Simulation summary

Q: What does DFT-r2SCAN give for Hf(CN2)2 (space group C2/m)?
A: The electronic dielectric constant is 4.52, the lowest optical phonon frequency ω_opt(Γ) is 145 cm^-1 and the highest zone-centre vibrational frequency including the LO shift is 2289 cm^-1.

Task: estimate the PET-OMAD, Reuss's bound at 300 K (on a structure that the potential relaxed and DFT didn't) result for tetragonal Hf3Si2 (space group No. 127).
Answer: Reuss bulk modulus at 300 K from a machine-learning interatomic potential 124 GPa

Q: What does r2SCAN+rVV10 give for monoclinic NbTlOF4 (space group No. 5)?
A: The ΔH_f is -2.95 eV/atom.

Task: estimate the PBEsol, for the best-conducting or the mean polarisation result for orthorhombic Ru2ThSiC (space group No. 63) (wavelength: 450, thickness: 10).
Answer: lowest plasmon energy (best-conducting or mean polarization) 16.57 eV

Q: What does DD-r2SCANH give for orthorhombic SO2 (space group No. 41)?
A: The DD-r2SCANH minimum direct gap minus fundamental gap is 0.83 eV.

Q: What does r2SCAN+rVV10 give for LaReN2 (space group P4/mmm)?
A: The density ρ is 10.44 g/cc, the energy relative to the most stable decomposition products is -35 meV per atom, the atomization energy per atom is 6.58 eV/atom and the total DOS at the Fermi energy is 0.32 per eV per atom.

Task: estimate the evGW0 from r2SCAN result for rhombohedral Ti2CaBaO6 (space group No. 146).
Answer: lowest direct quasiparticle bandgap at the evGW₀ level 4.93 eV

Q: What does r2SCAN+rVV10 give for orthorhombic Cu2RbCsO2 (space group No. 38)?
A: The magnetic moment per atom is 0.00 μB/atom.

Task: estimate the DFT-r2SCAN result for delta-Sb2Te.
Answer: ΔH_f -0.07 eV/atom

Task: estimate the DFT-r2SCAN result for hexagonal NbS (space group No. 187).
Answer: mean atomic volume 15.6 Å³ per atom
Experimentally, it has a volume of 15.55 Å³/atom (diffraction).

Q: What does DFT-r2SCAN give for Ca2N (space group I41/amd)?
A: The magnetic moment per atom is 0.27 μB/atom.

Task: estimate the an independent-particle absorption spectrum (r2SCAN, shifted to HSE06's gap) result for rhombohedral GaSi2P (space group No. 160).
Answer: high-frequency dielectric constant ε_∞ in the independent-particle approximation 10.17, long-wavelength birefringence in the independent-particle approximation 0.075, long-wavelength refractive index (IPA) 3.19, difference in optical absorption threshold between polarizations 0.37 eV and calculated absorption onset relative to the band gap 1.12 eV

Q: What does r2SCAN, of the electrons alone, at long wavelengths give for hexagonal BeN3Cl (space group No. 174)?
A: The birefringence δ is 0.076 and the optical refractive index is 1.602.

Task: estimate the a fit to the RPA's screening (on r2SCAN's bands) result for monoclinic Cd3AsBr3 (space group No. 6).
Answer: reciprocal screening length 1.14 Å⁻¹

Task: estimate the DFT-r2SCAN result for orthorhombic SnPdSm (space group No. 62).
Answer: ΔH_f -0.99 eV/atom

Task: estimate the DFT-r2SCAN result for orthorhombic MgTiO5PF (space group No. 19).
Answer: pressure coefficient of the highest zone-center phonon frequency 3.78 cm⁻¹ per GPa, Grüneisen parameter γ of the highest Γ-point mode 0.35, pressure derivative of the highest Raman-active phonon frequency 3.78 cm⁻¹ per GPa, hydrostatic bulk modulus 102 GPa and maximum phonon frequency ω_max at the Gamma point (no NAC) 1098 cm^-1